DFT results

Within GLLB-SC, KBiS2 (space group R-3m) (remark: doubtful) is found to have a m_h* (harmonic average over directions) of 1.774 m0. Within PET-OMAD-S (machine-learned potential), pyrite-type PtP2 (space group Pa-3) is found to have a K_0 of 171 GPa. TiWMoAl (space group F-43m) was studied in EAM (force field), where its lowest optical phonon frequency at Γ (imaginary shown as negative) equals 155.4 cm^-1. Mg2ZnTe3 (space group I-4m2) was studied in PBEsol, where its cell volume per atom equals 31.5 Å^3/atom. HfZrCO (space group P3m1) was studied in PBEsol, where its (ρλ)_avg over directions equals 21.50 10⁻¹⁶ Ω m², its bulk resistivity × MFP, basal plane equals 31.07 10⁻¹⁶ Ω m², its ρ_0 × λ (∥ c) equals 13.31 10⁻¹⁶ Ω m², its VRH Poisson's ratio equals 0.252, its polycrystalline longitudinal sound velocity equals 6.194 km/s and its transverse elastic wave velocity in the polycrystal equals 3.566 km/s. magnesium cyanamide (MgCN2) (space group R-3m) was studied in HSE06@PBE, where its computed electronic band gap equals 5.04 eV. Measurements on Be (P63/mmc) find a volume of 8.11 Å³/atom (diffraction). beryllium (Be) (space group P6_3/mmc) was studied in r²SCAN, where its cell volume per atom equals 7.9 Å^3/atom. AgGaSn (space group R3m) was studied in r2SCAN+SOC, where its density of electronic states g(E) within roughly 0.2 eV on either side of the Fermi level equals 0.368 states/eV per atom and its Fermi-surface average of v_F equals 10.69 10⁵ m/s. antifluorite potassium telluride (+2% strain along [001], no Poisson relaxation) was studied in SCAN (remark: doubtful), where its m_h* (harmonic average over directions) equals 6.183 m0. LiBaSb (space group P6_3/mmc) was studied in GW (G0W0@PBE), where its computed electronic band gap equals 1.10 eV. Within LDA, B2 RhY is found to have a density of electronic states g(E) within roughly 0.2 eV on either side of the Fermi level of 0.525 states/eV per atom and a Fermi-surface average of v_F of 4.840 10⁵ m/s. Within PET-MAD-S 1.6 (machine-learned potential), HfTaC (space group P3m1) is found to have a cell volume per atom of 14.8 Å^3/atom. Experimentally, unstrained ZnO (zinc blende, F-43m) has a band gap of 3.27 eV. Within HSE06@PBE, ZnO (space group F-43m) (+2.4% uniaxial strain along [110]) is found to have a computed lowest direct bandgap of 2.390 eV. In the lab, unstrained Ti (hcp, P63/mmc) shows an electron–phonon coupling constant of 0.38. Ti (space group P6/mmm) (+0.75% shear strain between [11-20] and [0001]) was studied in PBEsol, where its e-ph coupling constant equals 0.472 and its average distance an electron travels between collisions at 300 K equals 3.203 nm. Be2Ge (space group Fm-3m) was studied in PBE+D3, where its computed electronic band gap equals 0.00 eV. Within PBEsol, rock-salt strontium selenide (space group Fm-3m) (-3.6% (001) biaxial strain, out-of-plane dimension fixed) is found to have an energy difference ΔE with respect to the unstrained lattice of 36.07 meV atom⁻¹ and a half-trace of the in-plane stress tensor (compression negative) of -5.650 GPa. Experiment gives ScB2 (P6/mmm) at ambient pressure a volume of 10.08 Å³/atom (diffraction). AlB2-type scandium diboride (P = 6 GPa) was studied in PBEsol, where its cell volume per atom equals 9.6 Å^3/atom. As measured, YOF (R-3m) at ambient pressure has a band gap of 7.2 eV (powder). Within PBEsol, rhombohedral yttrium oxyfluoride (P = 2.5 GPa) is found to have a computed lowest direct bandgap of 5.004 eV. When unstrained Mo (Im-3m) is measured, the band gap is 0 eV (a metal, no gap). Within PW91, Mo (space group Im-3m) (+1.5% shear strain between [110] and [001]) is found to have a computed electronic band gap of 0.00 eV. Within PET-MAD-S 1.6 (machine-learned potential), Hf2CuAl (space group Fm-3m) is found to have a Hill shear modulus of 22.79 GPa, a Hill-averaged Young's modulus of 64.23 GPa, a C11 of 175.8 GPa, a C12 of 65.51 GPa, a C13 of 112.8 GPa and a C33 of 127.3 GPa. In experiments on GaP (P63mc), the band gap is 2.19 eV (nanostructure, film, 10 K, photoluminescence excitation). wurtzite GaP (space group P63mc) was studied in HSE06@PBE, where its computed electronic band gap equals 2.16 eV. Ti2ScN (space group P6_3/mmc) was studied in PBEsol, where its ρ_calc equals 4.393 g/cm^3, its avg. NN distance r_NN equals 2.316 Å, its a equals 3.017 Å, its cell parameter along the c axis equals 14.84 Å and its average distance from the Sc site to its 12 nearest neighbors equals 3.060 Å. Within PBEsol, titanium orthosilicate (TiSiO4) (space group I-4m2) (uniaxially strained by +2.4% along [110]) (remark: without LO-TO splitting) is found to have a highest-frequency Γ mode without LO–TO splitting of 782 cm^-1. Within PET-OMat-S (machine-learned potential), Ti2CN (space group R3m) is found to have a cell volume per atom of 12.6 Å^3/atom. Within PBEsol, PtCu2 (space group Fd-3m) is found to have a VRH Poisson's ratio of 0.351, a polycrystalline longitudinal sound velocity of 4.580 km/s, a transverse elastic wave velocity in the polycrystal of 2.197 km/s and an elastic Debye temperature θ_D of 317.3 K. Within HSE06, cubic boron antimonide is found to have a computed lowest direct bandgap of 3.605 eV. Cu3Ga2 (space group R-3m) was studied in PBEsol, where its ΔE_f equals -0.02 eV/atom. Ta3TiC4 (space group Pm-3m) was studied in PBE, where its cell volume per atom equals 11.0 Å^3/atom. TaWMoC2 (space group R3m) was studied in PBEsol, where its cell volume per atom equals 11.8 Å^3/atom. Within LDA, TlYSe2 (space group I4/mcm) is found to have an electron effective mass m* of 0.36 m0. hcp magnesium (space group P6_3/mmc) (P = 2 GPa) was studied in WC (remark: doubtful), where its density of electronic states g(E) within roughly 0.2 eV on either side of the Fermi level equals 0.359 states/eV per atom. In experiments on CdTe (P63mc), a = 4.57, c = 7.47 Å (wurtzite, 298 K) and the density is 5.9 g/cm³ (wurtzite, 300 K). wurtzite cadmium telluride was studied in PBEsol, where its a equals 4.585 Å, its cell parameter along the c axis equals 7.521 Å, its ρ_calc equals 5.822 g/cm^3 and its avg. NN distance r_NN equals 2.811 Å.